Rb$_2$PtI$_6$ (rubidium hexaiodoplatinate(IV)) in No. 225 was studied in BLYP, where its volume equals 43.7 Å³/atom. Experimentally, it has a volume of 39.20 Å³/atom (diffraction). ordered In$_{0.75}$Ga$_{0.25}$Se in No. 8 was studied in PBE+D3(BJ), where its volume equals 27.9 Å³/atom. Within PET-MAD-S 1.6 (machine-learned potential), intermetallic TiMo in No. 65 is found to have a volume of 16.0 Å³/atom. Within DFT (PBEsol), NiRuSi4 in P4/mmm is found to have a volume of 13.9 Å³/atom. Within SevenNet-0+D3(BJ) (machine-learned potential), magnesium zinc cadmium oxide (Mg$_8$ZnCdO$_{10}$) in No. 12 is found to have a volume of 9.8 Å³/atom. In4SbP3 in P-43m was studied in DFT-LDA, where its volume equals 27.1 Å³/atom. Within r2SCAN meta-GGA, ordered Sn$_{0.0625}$Ge$_{0.0625}$Si$_{0.875}$ in No. 8 is found to have a volume of 21.0 Å³/atom. Within r2SCAN meta-GGA, YPaO4 in I41/amd is found to have a volume of 12.9 Å³/atom.